First-principles data

At the r2SCANh level, Ca substituting for Na (site 2 of 2) in NaS (Cmcm) (under +1.5% of biaxial strain in the (11-20) plane, 25% Ca) (remark: doubtful) shows a calculated largest energy gap near the Fermi level of 0.991 eV. In experiments on WS2 (R3m), the optical gap is 2.07 eV (3R). At the GFN1-xTB (tight binding) level, 3R-WS2 (R3m) shows a calculated largest energy gap near the Fermi level of 1.828 eV and a calculated energy gap between occupied and unoccupied states of 1.828 eV. According to DFT (PBEsol), In<sub>2</sub>SeS (#187) (under +0.8% of biaxial strain in the (0001) plane) has a calculated largest energy gap near the Fermi level of 0.284 eV and a calculated energy gap between occupied and unoccupied states of 0.284 eV. According to DFT (PBE), Se substituting for Bi in Al2SbBi (P-4m2) (12.5% Se) has a calculated largest energy gap near the Fermi level of 0.433 eV and a calculated energy gap between occupied and unoccupied states of 0.000 eV. According to DFT (PBEsol), MnWO4 (P2/c) has a calculated largest energy gap near the Fermi level of 0.449 eV and a calculated energy gap between occupied and unoccupied states of 0.449 eV. When MoSSe (Janus 1H monolayer, P3m1) is measured, the optical gap is 1.75 eV (monolayer, 77 K, photoluminescence). According to HSE06@PBE, Te substituting for S in MoSSe (P-3m1) (1 in 8) has a calculated largest energy gap near the Fermi level of 1.143 eV and a calculated energy gap between occupied and unoccupied states of 1.143 eV. According to hybrid DFT (HSE06), a neutral O vacancy (next to 2 Cd, 1 Sn and 1 Zn) in CdZnSnO4 (Imma) (28-atom cell) has a calculated largest energy gap near the Fermi level of 1.215 eV and a calculated energy gap between occupied and unoccupied states of 1.215 eV. According to HSE06@PBE, a neutral Br antisite on the Cl site (BrCl) in Li<sub>6</sub>O<sub>2</sub>ClBr (#123) (40-atom cell) has a calculated largest energy gap near the Fermi level of 6.089 eV and a calculated energy gap between occupied and unoccupied states of 6.089 eV.